Task: estimate the r2SCAN+rVV10 result for Cs2TlTaS4 (space group P21212).
Answer: heat of formation -1.27 eV/atom

Q: What does r²SCAN give for K2Se3 (space group Pnma)?
A: The volume is 30.9 Å³/atom.
Experiment gives K2Se3 (Cmc21) a volume of 30.89 Å³/atom (diffraction).